Simulation summary

PBE+D3(BJ) gives a sheet of 3R-MoS2 in R3m (2 layers) a computed bandgap energy of 1.2 eV. optB88-vdW predicts that K3AuSi3Ge in Pmn21, #31 has a computed bandgap energy of 0.8 eV. DFT (PBE) predicts that a sheet of PtSSe in P-3m1 (4 layers) (remark: doubtful: the gap is so narrow that the bands may be crossed or inverted) has a computed bandgap energy of 0.0 eV. DFT (PBE) predicts that the (100) surface of HfO2 in P42/nmc (8.9 Å film) has a computed bandgap energy of 3.4 eV. As measured, bulk HfO2 (monoclinic, P21/c) has a band gap of 5.7 eV. HSEsol predicts that the (001) surface of MgTe in Fm-3m (9.0 Å film) has a computed bandgap energy of 1.1 eV. Measurements on bulk MgTe (F-43m) find a band gap of 3.5 eV (quoted in the Experimental column of Table 1). DFT-LDA gives Sb2SeS2 in Pnma, #62 a computed bandgap energy of 0.8 eV. Experiment gives Sb2SeS2 (alloy, Pnma) a band gap of 1.42 eV (film, optical transmission). HSE06@PBE predicts that Si2GeO6 in C222, #21 has a computed bandgap energy of 6.7 eV. r2SCAN+rVV10 predicts that the (100) face of chalcostibite copper antimony disulfide in Pnma, #62 (6.0 Å thick layer) has a computed bandgap energy of 0.3 eV. In experiments on bulk CuSbS2 (Pnma), the band gap is 1.4 eV (powder, diffuse reflectance). DFT (PBE) predicts that the (11-20) face of CoAgSi4 in R-3m, #166 (5.7 Å thick layer) has a computed bandgap energy of 0.0 eV. HSE06@PBE gives the (100) surface of HfZrO4 in Pmmn (5.3 Å film) a computed bandgap energy of 4.3 eV. HSE06 hybrid DFT gives AuCuO4F2 in C2, #5 a computed bandgap energy of 1.5 eV. DFT-LDA predicts that the (100) face of Ga2AsCl in Pmn21, #31 (4.0 Å thick layer) has a computed bandgap energy of 1.2 eV. PBE+D3(BJ) predicts that a sheet of LiOH in P4/nmm (5 layers) has a computed bandgap energy of 3.9 eV. r2SCAN meta-GGA gives Ga2NP in Pmn21 a computed bandgap energy of 0.0 eV. DFT (PBEsol) predicts that the (100) face of TaNO in C2/m, #12 (12.4 Å thick layer) has a computed bandgap energy of 2.2 eV. Measurements on bulk TaNO (C2/m) find a band gap of 2.03 eV (powder, optical). DFT (PBEsol) predicts that Cd2ZnCuGe2O8 in Pm, #6 has a computed bandgap energy of 0.4 eV. MS2 gives V3BiSb in R-3m, #166 a computed bandgap energy of 0.0 eV. rev-vdW-DF2 predicts that CoCuAl2 in P4/mmm, #123 has a computed bandgap energy of 0.0 eV. PBE+D3(BJ) predicts that the (010) face of InGa4As3Sb2 in Imm2, #44 (8.5 Å thick layer) has a computed bandgap energy of 0.4 eV. DFT (PBE) predicts that HfZrGe2O8 in I-4, #82 has a computed bandgap energy of 3.9 eV. DFT-LDA predicts that the (100) surface of Ti2SiGe3 in C2 (4.3 Å film) has a computed bandgap energy of 0.0 eV. HSE06 hybrid DFT gives Mg2Zn2TeSe3 in R3m, #160 a computed bandgap energy of 1.5 eV. optB88-vdW predicts that Ge4SnSiN8 in Pm, #6 has a computed bandgap energy of 1.8 eV. r2SCAN meta-GGA predicts that the (010) face of TiGeO4 in Cmmm, #65 (16.3 Å thick layer) has a computed bandgap energy of 1.5 eV.